Crystal  Space group  Case  Functional  Bulk modulus K [GPa]  observed
rock salt calcium selenide  Fm-3m  +0.75% axial strain in the [001] direction  DFT-PBEsol  51  unstrained CaSe (Fm-3m): bulk modulus 51 GPa (equation of state)